PET-OMAD-S (machine-learned potential) predicts that rhombohedral Na$_{2}$Li$_{2}$SrP$_{2}$ (R$\bar{3}$m, no. 166) has an atomic volume of 20.5 Å³/atom.

GGA-PBEsol predicts that trigonal Na$_{2}$CdSTe (P3m1, no. 156) (+3.38% shear strain between [1-100] and [0001]) has a lowest zone-centre optic mode frequency (negative when imaginary) of 73.30 1/cm.

GGA-PBEsol gives monoclinic Ti$_{4}$TaNbMo$_{6}$ (Cm, no. 8) an atomic volume of 15.8 Å³/atom.

r²SCAN gives trigonal CsNaMoCl$_{6}$ (P312, no. 149) (remark: without LO-TO splitting) a highest optical phonon frequency at Γ of 325 1/cm.

PBEsol+U predicts that rhombohedral BaIrCuZn (R3m, no. 160) has an electronic DOS in a window of about ±0.2 eV centered on the Fermi energy of 0.489 states/eV per atom and a mean Fermi speed of 4.530 10⁵ m/s.

Experimentally, VO (Fm-3m) has a volume of 8.57 Å³/atom (diffraction). r²SCAN gives VO (P4/nmm) an atomic volume of 8.8 Å³/atom.

HSE gives BeCu2SiS4 (I-42m) (remark: doubtful: it includes the strain energy of another functional's geometry) a ΔH$_{f}$ of -0.70 eV atom⁻¹.

PET-OMat-S (machine-learned potential) gives lithium aluminum selenide (LiAlSe2) (R-3m) an atomic volume of 19.1 Å³/atom.

r2SCAN+rVV10 predicts that monoclinic PbSiGe$_{2}$ (C2/m, no. 12) has a ΔH$_{f}$ of 0.20 eV atom⁻¹.

HSE gives tetragonal Hf$_{3}$Ru$_{2}$Au (P4/mmm, no. 123) a lowest zone-centre optic mode frequency (negative when imaginary) of 52.53 1/cm.

r²SCAN predicts that tetragonal LiZn$_{2}$GaMg (I$\bar{4}$m2, no. 119) (remark: without LO-TO splitting) has a highest optical phonon frequency at Γ of 267 1/cm.

In experiments on ZnCO3 (R-3c) at ambient pressure, the thermal conductivity is 3.43 W/(m K) (polycrystal, 97% dense, 308 K, steady state). In experiments on ZnCO3 (smithsonite, R-3c) at ambient pressure, the thermal conductivity is 2.56 W/(m K) (298 K). r²SCAN gives smithsonite (zinc(II) carbonate) (R$\bar{3}$c, no. 167) (at 4.5 GPa) a lowest zone-centre optic mode frequency (negative when imaginary) of 156.0 1/cm, a direction-averaged lattice contribution to the thermal conductivity at 300 K of 7.589 W/mK, an in-plane (⊥ c) lattice thermal conductivity at 300 K of 7.370 W/mK, a c-axis lattice thermal conductivity at 300 K of 8.026 W/mK and a mean κ$_{lat}$ of the monoisotopic crystal at T = 300 K of 7.736 W/mK.

r²SCAN predicts that Ga2PBi (P3m1) has an atomic volume of 25.7 Å³/atom.

BEEF-vdW predicts that cubic inverse perovskite Sr$_{3}$SiO has a lowest zone-centre optic mode frequency (negative when imaginary) of 68.46 1/cm.

MN15-L gives tetragonal magnesium boronitride (Mg$_{3}$BN$_{3}$) (P4/mmm, no. 123) (remark: doubtful) an orientationally averaged effective hole mass (harmonic average) of 0.764 m0.

MACE-MPA-0 (machine-learned potential) predicts that hexagonal YW$_{2}$B$_{6}$ (P6/mmm, no. 191) has a Hill-averaged shear modulus G$_{H}$ of 165.1 GPa, a Young's modulus E in the Hill approximation of 401.3 GPa, a second-order elastic constant C$_{11}$ of 502.5 GPa, a second-order elastic constant C$_{12}$ of 93.53 GPa, a second-order elastic constant C$_{13}$ of 141.0 GPa and a second-order elastic constant C$_{33}$ of 367.1 GPa.

MS-PBEl gives hexagonal La$_{2}$AgCuSi$_{2}$ (P$\bar{6}$m2, no. 187) a ΔH$_{f}$ of -0.56 eV atom⁻¹.

r²SCAN gives triclinic CaAlGa$_{3}$O$_{7}$ (P1, no. 1) an ω$_{max}$(Γ) of the simulation cell of 878.0 1/cm and an alloy formation enthalpy from the C2/c parent compounds CaGa$_{4}$O$_{7}$ and CaAl$_{4}$O$_{7}$ of 2.296 meV atom⁻¹.

HSE predicts that Nb2Pt (I4/mcm) (+1.6% biaxial strain in the (001) plane, other dimensions held) (remark: without LO-TO splitting) has a highest optical phonon frequency at Γ of 268 1/cm.

GGA-PBEsol predicts that monoclinic CaAu$_{2}$Sn$_{2}$ (P2$_{1}$/m, no. 11) has a bulk modulus K of 70 GPa.

MS2 gives trigonal SrCa$_{2}$P$_{2}$ (P$\bar{3}$m1, no. 164) an electron effective mass of 0.74 m0.

HSE predicts that triclinic Ba$_{3}$As$_{3}$P$_{3}$N$_{8}$O$_{6}$ (P1, no. 1) has a ΔH$_{f}$ of -1.27 eV atom⁻¹.

r²SCAN predicts that trigonal Sn$_{5}$PbTe$_{6}$ (P$\bar{3}$1m, no. 162) has an electronic DOS in a window of about ±0.4 eV centered on the Fermi energy of 0.176 states/eV per atom, an ω$_{max}$(Γ) of the simulation cell of 129.4 1/cm and an alloy formation enthalpy from the P63/mmc parent compounds PbTe and SnTe of 1.770 meV atom⁻¹.

r²SCAN gives rhombohedral calcium nitride fluoride (Ca$_{2}$NF) (R$\bar{3}$m, no. 166) a ρ of 3.072 g/cm^3, an avg. NN distance r$_{NN}$ of 2.436 Å, an a of 3.519 Å, a c lattice constant of 17.11 Å and a ⟨d$_{NN}$⟩ (Ca site, 6-fold coordination) of 2.486 Å.

DFT-LDA gives ZnAlBO4 (I-4) (at 4 GPa) a calculated bandgap energy of 4.49 eV.

HSE gives orthorhombic Sc$_{4}$AsP$_{2}$Te (Cmmm, no. 65) an electronic DOS in a window of about ±0.2 eV centered on the Fermi energy of 0.227 states/eV per atom, a Hill-averaged shear modulus G$_{H}$ of 63.04 GPa, a Young's modulus E in the Hill approximation of 154.3 GPa, a polycrystalline Poisson's ratio ν (Hill average) of 0.224, an aggregate compressional wave velocity V$_{P}$ of 6.293 km s⁻¹ and a speed of sound (shear waves, polycrystal) of 3.753 km s⁻¹.

As measured, BP (F-43m) at ambient pressure has a volume of 11.77 Å³/atom (diffraction). HSE12s gives hexagonal boron monophosphide (BP) (P6$_{3}$/mmc, no. 194) (at 2 GPa) an atomic volume of 10.0 Å³/atom.

DFT-LDA gives rhombohedral Sr$_{2}$TeBr$_{2}$ (R$\bar{3}$m, no. 166) a second-order elastic constant C$_{13}$ of 13.28 GPa, a second-order elastic constant C$_{33}$ of 22.84 GPa, a second-order elastic constant C$_{44}$ of 7.97 GPa and a polycrystalline Poisson's ratio ν (Hill average) of 0.292.

r2SCAN+D3(BJ) gives Cs2Sr2PBi (P4mm) a total (electronic + ionic) dielectric constant of 12.9.

sX-LDA predicts that tetragonal La$_{2}$AsTe (P4/mmm, no. 123) has an electronic DOS in a window of about ±0.2 eV centered on the Fermi energy of 0.328 states/eV per atom and a mean Fermi speed of 8.115 10⁵ m/s.

In experiments on CoZrF6 (Fm-3m) at ambient pressure, the volume is 15.93 Å³/atom (diffraction). r2SCAN+rVV10 predicts that rhombohedral cobalt zirconium hexafluoride (CoZrF$_{6}$) (R$\bar{3}$, no. 148) (at 3 GPa) has an atomic volume of 12.4 Å³/atom.

TM predicts that orthorhombic Ti$_{3}$Al$_{5}$ (Pmmm, no. 47) has an atomic volume of 15.7 Å³/atom.